Computed values

Crystal	Space group	Method	Remark	top zone-centre optical mode [1/cm]	expt.
Sn2Sb2Se5	P-3m1	r2SCAN+rVV10	without LO-TO splitting	193	-
tin diselenide	Fd-3m	r2SCAN+rVV10	without LO-TO splitting	237	-
Cu3Si	I4/mmm	r2SCAN	without LO-TO splitting	273	-
AgMnO2	C2/m	r2SCAN+U	without LO-TO splitting	635	-
NaFe3(SO4)2(OH)6	C2	r2SCAN+U	without LO-TO splitting	3579	-
ThAgPO	P4/nmm	r2SCAN	without LO-TO splitting	447	-
Sr3Rh2O6	R-3c	r2SCAN	without LO-TO splitting	603	-
Li2CrCl4	C2/m	r2SCAN+U	without LO-TO splitting	354	-
Zr6Pd7Al16	Fm-3m	r2SCAN	without LO-TO splitting	381	-
BaLa3(BO3)4	R32	r2SCAN	has imaginary modes; without LO-TO splitting	1238	-
GdBi4O8	Cm	r2SCAN	has imaginary modes; without LO-TO splitting	531	-
MgCdSe2	P-4m2	r2SCAN+rVV10	without LO-TO splitting	287	-
La2CrO6	C2/c	r2SCAN	without LO-TO splitting	959	highest zone-centre phonon = 921 cm⁻¹ (powder, Raman)
Si64Se	P-43m	r2SCAN	has imaginary modes; without LO-TO splitting	506	-
Rb2Pt3S4	Fmmm	r2SCAN+rVV10	without LO-TO splitting	393	-
CaBi2O6	P-31m	r2SCAN	without LO-TO splitting	578	-
Cs2S2O3·H2O	C2/m	r2SCAN	without LO-TO splitting	3507	-
Ba2MnZn2As2O2	I4/mmm	r2SCAN	without LO-TO splitting	393	-
AlCrSbO6	P4_2nm	r2SCAN+U	without LO-TO splitting	808	-
Ta5S8	P6_3/mmc	r2SCAN	without LO-TO splitting	411	-
RbBi2Br7	P-1	r2SCAN+rVV10	without LO-TO splitting	198	-
BiAsSe3	R3m	r2SCAN+rVV10	without LO-TO splitting	219	-
rock-salt YSe	Fm-3m	r2SCAN	without LO-TO splitting	206	-
aluminate sodalite Ca4Al6WO16	I-43m	r2SCAN	has imaginary modes; without LO-TO splitting	993	-